First-principles data

compound & space group & case & measured & theory & remark & result \\
\hline
PbSi$_{2}$C$_{3}$ & No. 186 & neutral carbon-on-silicon antisite defect (site 2 of 2), 36-atom cell, μ$_{i}$ = μ$_{i}$(pure element) & - & DFT (PBEsol) & - & formation energy 4.64 eV \\
(100)-oriented NbTi$_{5}$N$_{6}$ surface & No. 12 & 9.0 Å thin film & - & DFT (PBEsol) & - & work function 3.32 eV \\
PbS & I4/mmm & neutral S vacancy, under +2.25% of biaxial strain in the (001) plane, 32-atom cell, Pb-rich & - & r2SCAN meta-GGA & doubtful: it includes the strain energy of another functional's geometry & formation energy 1.29 eV \\
In2Ga2P3As & Pmm2 & neutral In vacancy (next to 2 As and 2 P), 32-atom cell & - & DFT (PBEsol) & doubtful & net spin moment of the cell 0.106 μB; largest spin moment on one atom 0.018 μB \\
(11-20)-oriented AlGaLa$_{2}$O$_{6}$ surface & No. 148 & 10.8 Å thin film & - & DFT-LDA & - & surface energy 1.44 J/m2 \\
ScBaGeSi & - & (010)-cut slab, ~8 Å thick, indexed on the ordered crystal's axes, outermost Ge replaced by Sn & - & DFT (PBE) & - & mean distance to the nearest neighbour 2.773 Å; height between the outermost atoms 6.886 Å; distance from a replaced site to the nearest atom of the rest of the film 2.639 Å \\
copper(I) sulfide & No. 141 & phosphorus replacing sulfur, +0.75% biaxial strain in the (001) plane, 1/8 doping & - & DFT (PBEsol) & - & substitution energy 0.78 eV \\
Li7Mg & Im-3m & - & - & DFT (PBEsol) & doubtful & energy of mixing from Li and Mg in the Im-3m structure -21.88 meV/atom \\
HfSrO$_{2}$F$_{2}$ & No. 160 & - & - & DFT (PBE) & - & calculated band gap 4.63 eV \\
(110)-oriented zinc-blende ZnS surface & No. 216 & 5.7 Å thin film & ionisation energy = 7.5 eV ((110) face, photoemission) & PBE+D3(BJ) & - & ionization energy 5.96 eV \\
V$_{4}$ZrHfH$_{8}$ & No. 82 & - & - & r2SCAN meta-GGA & doubtful: it includes the strain energy of another functional's geometry & formation energy -0.36 eV/atom \\
BiSbSe$_{2}$Te & No. 160 & - & highest zone-centre phonon = 186.6 cm⁻¹ (5 K, polarised Raman scattering) & MACE-MPA-0+D3(BJ) (machine-learned potential) & without LO-TO splitting & highest zone-center phonon frequency 189 cm-1 \\
Sc$_{2}$Ge$_{2}$S$_{5}$ & No. 164 & two-dimensional crystal, 1 layer thick & - & DFT-LDA & - & electron affinity 5.31 eV \\
GeBiSbS$_{4}$ & No. 160 & neutral missing germanium atom, 28-atom cell, μ$_{i}$ = μ$_{i}$(pure element) & - & DFT-LDA & doubtful: it includes the strain energy of another functional's geometry & formation energy 1.04 eV \\
CdCa$_{5}$O$_{6}$ & No. 10 & - & - & r2SCAN meta-GGA & - & volume 13.7 Å³/atom \\
K2NiO2 & I4/mmm & - & - & SevenNet-0+D3(BJ) (machine-learned potential) & - & elastic constant C44 8.62 GPa; Poisson's ratio (Hill average) 0.300; longitudinal speed of sound in a polycrystal 4.067 km/s; transverse speed of sound in a polycrystal 2.173 km/s; elastic Debye temperature 267.5 K \\
(11-20)-oriented barium carbonate surface & No. 160 & 8.1 Å thin film & - & DFT (PBE) & - & electron affinity 1.24 eV \\
Mo$_{3}$NbS$_{5}$Se$_{3}$ & No. 156 & neutral missing selenium atom (site 1 of 3), 36-site supercell & - & PBE+D3(BJ) & - & density of states within about 0.4 eV of the Fermi level 0.247 states/eV per atom \\
(100)-oriented NiPtV surface & No. 44 & 5.3 Å thin film & - & DFT (PBEsol) & - & mean distance to the nearest neighbour 2.443 Å; distance between the film's outermost nuclei 3.772 Å; shortest distance between two atoms 2.416 Å \\
rock-salt KCl & Fm-3m & (001) surface, 6.2 Å film & surface energy = 0.11 J/m² (single crystal, (001) face, 298 K, in air, cleavage) & PET-OMAD-S (machine-learned potential) & - & surface energy 0.13 J/m2 \\
CoCu & P-6m2 & (11-20) surface, 3.7 Å film & - & DFT (PBEsol) & - & net magnetic moment 0.94 μB/atom \\
(010)-oriented Bi$_{2}$Sb$_{2}$Se$_{3}$Te$_{3}$ surface & No. 8 & 8.4 Å thin film & - & DFT (PBE) & - & surface energy 0.24 J/m2 \\
(001)-oriented Mg$_{6}$SiGe$_{2}$ surface & No. 71 & 6.7 Å thin film & - & DFT (PBE) & - & calculated band gap 0.00 eV \\
Ga$_{2}$InAl$_{3}$Se$_{4}$S$_{2}$ & No. 8 & - & - & PBE+D3(BJ) & - & formation energy -0.65 eV/atom \\
alpha-molybdenum disilicide & - & antimony replacing silicon, sublattice concentration 1/18 & - & DFT (PBE) & - & substitution energy 2.36 eV \\
Ge$_{2}$Sb$_{4}$SeTe$_{7}$ & No. 1 & neutral missing tellurium atom (site 5 of 7), 28-atom cell, μ$_{i}$ = μ$_{i}$(pure element) & - & rVV10 & - & formation energy 1.41 eV \\
WMoSe2Te2 & P3m1 & neutral Mo vacancy (next to 6 Se), 36-atom cell & - & rev-vdW-DF2 & - & mean outward shift of the defect site's first shell of neighbours 0.041 Å; largest shift of a host atom 0.124 Å \\
Zr$_{2}$HfCN$_{2}$ & No. 71 & - & - & MACE-MPA-0 (machine-learned potential) & - & volume 12.3 Å³/atom \\
Al$_{6}$AsP$_{2}$Sb$_{3}$ & No. 8 & - & - & DFT (PBE) & - & formation energy -0.31 eV/atom \\
Zn$_{2}$NiPd & No. 47 & iron replacing palladium, sublattice concentration 1/8 & - & PET-OMat-S (machine-learned potential) & - & substitution energy 1.67 eV \\
tantalum digermanide & No. 180 & - & - & DFT-LDA & - & density of states within about 0.4 eV of the Fermi level 0.341 states/eV per atom \\
ScAu2 & I4/mmm & (001) surface, 4.4 Å film & - & PET-OMAD-S (machine-learned potential) & - & surface energy 1.44 J/m2 \\